Computed values

r2SCAN+SOC gives Mo3Ta2 in Fmmm, no. 69 a volume of 16.5 Å³ per atom.
DFT (r2SCAN) gives Mg3ZnSeTe3 in Cm a volume of 30.6 Å³ per atom.
DFT (PBEsol) gives GaAl3Sb3As in Pmm2 (-0.75% biaxial strain in the (100) plane) a volume of 27.1 Å³ per atom.
DFT (PBEsol) gives Y2N in I4_1/amd, no. 141 a volume of 20.0 Å³ per atom.
DFT (PBEsol) predicts that Cu2VYTe4 in P2/m, no. 10 has a volume of 25.4 Å³ per atom.
optB88-vdW predicts that BFCl2 in Cmcm, no. 63 (pressure: 6 GPa) has a volume of 16.1 Å³ per atom.
DFT (PBEsol) predicts that Cd4SbAsI2 in I-4, no. 82 has a volume of 34.8 Å³ per atom.
DFT (r2SCAN) gives Al3PAs2 in Imm2, no. 44 a volume of 22.0 Å³ per atom.
DFT (PBEsol) predicts that BiZnNa in P6_3mc, no. 186 has a volume of 24.0 Å³ per atom.
MACE-MPA-0 (machine-learned potential) gives Ca4KSb3 in P4/mmm, no. 123 a volume of 38.5 Å³ per atom.
vdW-DF3-opt2 gives NiTaHfSi3 in Amm2, no. 38 a volume of 15.2 Å³ per atom.
MEAM (force field) gives AlN in R3m, no. 160 a volume of 10.4 Å³ per atom. In the lab, AlN (P63mc) shows a volume of 10.43 Å³/atom (diffraction).
MS-B86bl predicts that PbAuSb in F-43m, no. 216 has a volume of 26.9 Å³ per atom.
DFT (PBEsol) gives NaSr2InI5Br in P1 a volume of 42.0 Å³ per atom.
hybrid DFT (HSE06) predicts that GaAlIn4P2As4 in Cm, no. 8 (+1.5% equibiaxial strain in (001)) has a volume of 26.2 Å³ per atom.
DFT (LDA) predicts that SnSi4C5 in P3m1, no. 156 has a volume of 11.2 Å³ per atom.
DFT (r2SCAN) gives SnCdAg2STe3 in Cm, no. 8 (ε_[010] = -1%, uniaxial) a volume of 31.2 Å³ per atom.
DFT (r2SCAN) predicts that CdMg2CaO4 in Cmmm, no. 65 has a volume of 11.7 Å³ per atom.
GFN1-xTB (tight binding) gives Sn5Ge4Si3 in P3m1, no. 156 a volume of 27.2 Å³ per atom.
DFT (r2SCAN) gives Rh in Fm-3m a volume of 13.8 Å³ per atom. Experimentally, it has a volume of 13.75 Å³/atom (diffraction).
DFT (PBEsol) gives CuKS in P-6m2, no. 187 a volume of 21.1 Å³ per atom.
EAM (force field) gives AlMo3 in Cmcm, no. 63 a volume of 16.2 Å³ per atom.
DFT (PBEsol) predicts that Mg2Zr3Cu in P4/mmm has a volume of 19.9 Å³ per atom.
MACE-MPA-0 (machine-learned potential) gives Sn2Au in Pnnm, no. 58 (remark: doubtful: it relaxed to a cell whose proportions differ from the given one's by over 8%) a volume of 26.6 Å³ per atom. Experimentally, Sn2Au (Pbca) has a volume of 23.88 Å³/atom (diffraction).